Calculated properties

* ReGa2 (space group P63/mmc): r2SCAN+SOC calculated bandgap 0.00 eV
* B3 AlP: GW (G0W0 from PBE) calculated bandgap 2.31 eV; vs measured: band gap = 2.45 eV (zincblende, 298 K, indirect)
* delta-NbH$_2$, -2.4% uniaxial strain along [001]: r²SCAN calculated bandgap 0.00 eV
* TlSe-type TlInSe$_2$: HSE06@PBE calculated bandgap 0.91 eV; vs measured: band gap = 1.1 eV
* diamond (C), at 16 GPa: HSE06@PBE calculated bandgap 5.39 eV; vs measured: C (diamond, Fd-3m) at ambient pressure: band gap = 5.3 eV (0 K)
* tetragonal PbTiO$_3$ (space group P4mm), -0.8% biaxial strain in the (001) plane: HSE calculated bandgap 2.96 eV
* ZnCd$_3$Te$_4$ (space group P-43m): PBE0 calculated bandgap 2.39 eV
* rock salt NbC, at 5 GPa: r²SCAN calculated bandgap 0.00 eV; vs measured: NbC (Fm-3m) at ambient pressure: band gap = 0 eV (a metal, no gap)